Computed values

| formula | space group | case | theory | result | experiment |
|---|---|---|---|---|---|
| M'-yttrium tantalate | P2/c, no. 13 | +1% biaxial strain in (100), no Poisson relaxation | TPSS | calculated bandgap energy 4.1 eV | YTaO4 (P2/c): optical gap = 5.1 eV (at an unstated temperature, from absorption and luminescence, on a powder) |
| 4H-silicon carbide | - | at 5 GPa | Tersoff (force field) | mean atomic volume 10 Å³/atom | SiC (24-layer polytype, R3m) at ambient pressure: volume = 10.37 Å³/atom (diffraction) |
| Br<sub>2</sub>Cl<sub>3</sub>F<sub>3</sub> | Cm, no. 8 | - | r²SCAN | calculated bandgap energy 2.0 eV | - |
| ZnMgSi<sub>2</sub>N<sub>4</sub> | Pc, no. 7 | [010] axis strained uniaxially by +2.4% | RPBE | conduction-band effective mass 0.33 mₑ | - |